compound & space group & case & functional & remark & result & lab value \\
\hline
B$_{4}$P$_{2}$AsSb & Pmm2, No. 25 & under 15 GPa & r²SCAN & - & unit cell dimension a 3.269 angstrom; cell length b 6.551 angstrom; c-axis length 4.655 angstrom; ρ 5.028 g cm⁻³; average nearest-neighbor distance ⟨d$_{NN}$⟩ 1.971 angstrom; min. P–1NN distance 1.931 angstrom & - \\
Ga$_{4}$Al$_{4}$TeSe$_{7}$ & P3m1, No. 156 & -1% [11$\bar{2}$0] uniaxial strain & r²SCAN+D3(BJ) & - & unit cell dimension a 3.787 angstrom; c-axis length 32.75 angstrom; ρ 4.383 g cm⁻³; average nearest-neighbor distance ⟨d$_{NN}$⟩ 2.458 angstrom; min. Ga–1NN distance 2.418 angstrom; longest Ga–X distance (X = first-shell neighbor) 2.585 angstrom & - \\
HgCN$_{2}$ (mercury(II) cyanamide) & P2$_{1}$/c, No. 14 & - & rVV10 & - & unit cell dimension a 5.533 angstrom; cell length b 7.096 angstrom; c-axis length 6.874 angstrom; ρ 6.345 g cm⁻³; average nearest-neighbor distance ⟨d$_{NN}$⟩ 1.453 angstrom; conventional-cell β 111.1 deg & a = 5.552 Å (diffraction by Liu et al., on the paper's own axes) \\
CdSbP & C2 & +1.5% uniaxial strain along [100] & HSE06 & - & unit cell dimension a 4.843 angstrom; cell length b 11.52 angstrom; c-axis length 6.256 angstrom; ρ 5.422 g cm⁻³; average nearest-neighbor distance ⟨d$_{NN}$⟩ 2.469 angstrom; min. Cd–1NN distance 2.666 angstrom & - \\
Ga$_{2}$AlB$_{2}$N$_{5}$ & Imm2, No. 44 & under 6 GPa & r²SCAN+rVV10 & - & unit cell dimension a 2.862 angstrom; cell length b 14.33 angstrom; c-axis length 4.173 angstrom; ρ 5.006 g cm⁻³; average nearest-neighbor distance ⟨d$_{NN}$⟩ 1.678 angstrom; min. Al–1NN distance 1.858 angstrom & - \\
MgTi2Mo & P4/mmm & - & r²SCAN & - & unit cell dimension a 3.242 angstrom; c-axis length 6.746 angstrom; ρ 5.057 g cm⁻³; average nearest-neighbor distance ⟨d$_{NN}$⟩ 2.773 angstrom & - \\
Sc$_{3}$Rh$_{2}$In$_{3}$ & P$\bar{6}$2m, No. 189 & - & r²SCAN & - & unit cell dimension a 7.460 angstrom; c-axis length 3.270 angstrom; ρ 7.221 g cm⁻³; average nearest-neighbor distance ⟨d$_{NN}$⟩ 2.824 angstrom & - \\
Ga$_{3}$Al$_{2}$AsSb$_{4}$ & R3m, No. 160 & -1.6% [0001] uniaxial strain & r²SCAN & - & unit cell dimension a 4.304 angstrom; c-axis length 51.69 angstrom; ρ 4.956 g cm⁻³; average nearest-neighbor distance ⟨d$_{NN}$⟩ 2.591 angstrom; min. As–1NN distance 2.440 angstrom; longest As–X distance (X = first-shell neighbor) 2.580 angstrom & - \\
Ag$_{3}$Sb & Pmmn, No. 59 & +0.75% equibiaxial strain in (010) & r²SCAN & - & unit cell dimension a 4.921 angstrom; cell length b 5.939 angstrom; c-axis length 5.363 angstrom; ρ 9.435 g cm⁻³; average nearest-neighbor distance ⟨d$_{NN}$⟩ 2.956 angstrom; min. Ag–1NN distance 2.947 angstrom & Ag3Sb (Pmmn): a = 4.85, b = 5.99, c = 5.24 Å (diffraction, on the paper's own axes); unstrained Ag3Sb (dyscrasite, Pmm2): density = 9.75 g/cm³ (calculated from X-ray cell) \\
RbBa$_{2}$TaO$_{5}$ & Immm, No. 71 & - & r²SCAN & - & unit cell dimension a 4.060 angstrom; cell length b 6.530 angstrom; c-axis length 12.08 angstrom; ρ 6.442 g cm⁻³; average nearest-neighbor distance ⟨d$_{NN}$⟩ 2.276 angstrom; min. Ba–1NN distance 2.648 angstrom & - \\
BaMg$_{2}$AuAg & Fmm2, No. 42 & - & r²SCAN & - & unit cell dimension a 6.361 angstrom; cell length b 6.389 angstrom; c-axis length 12.73 angstrom; ρ 6.302 g cm⁻³; average nearest-neighbor distance ⟨d$_{NN}$⟩ 2.941 angstrom; mean nearest-neighbour (NN) distance of barium for a coordination number of 16 3.709 angstrom & - \\
Mg$_{3}$Cu$_{2}$In & P4/mmm, No. 123 & -0.75% equibiaxial strain in (001) & r²SCAN & doubtful: the k-mesh, or the interpolation on it, may be too coarse & unit cell dimension a 3.075 angstrom; c-axis length 11.12 angstrom; longest In–X distance (X = first-shell neighbor) 3.216 angstrom; strain component in the direction normal to (001) 0.529 % & - \\
MgYAlGe$_{2}$ & P3m1, No. 156 & - & r²SCAN & - & unit cell dimension a 4.264 angstrom; c-axis length 6.910 angstrom; ρ 4.356 g cm⁻³; average nearest-neighbor distance ⟨d$_{NN}$⟩ 2.677 angstrom & - \\
Zr$_{3}$N$_{4}$ (zirconium(IV) nitride) & R$\bar{3}$m, No. 166 & - & r²SCAN & - & unit cell dimension a 3.435 angstrom; c-axis length 25.36 angstrom; ρ 6.339 g cm⁻³; average nearest-neighbor distance ⟨d$_{NN}$⟩ 2.152 angstrom & Zr3N4 (phase not stated): density = 5.9 g/cm³ \\
ordered GaTe$_{0.5}$S$_{0.5}$ & P6$_{3}$mc, No. 186 & - & HSE06+D3 & - & unit cell dimension a 3.845 angstrom; c-axis length 16.71 angstrom; ρ 4.645 g cm⁻³; average nearest-neighbor distance ⟨d$_{NN}$⟩ 2.470 angstrom; min. S–1NN distance 2.416 angstrom; longest S–X distance (X = first-shell neighbor) 2.416 angstrom & - \\
HfSe$_{2}$ (hafnium diselenide) & R$\bar{3}$m, No. 166 & under 1 GPa & HSE06+D3 & - & unit cell dimension a 3.717 angstrom; c-axis length 18.86 angstrom; ρ 7.425 g cm⁻³; average nearest-neighbor distance ⟨d$_{NN}$⟩ 2.653 angstrom; min. Se–1NN distance 2.653 angstrom; longest Se–X distance (X = first-shell neighbor) 2.653 angstrom & HfSe2 (P-3m1) at ambient pressure: density = 7.46 g/cm³ \\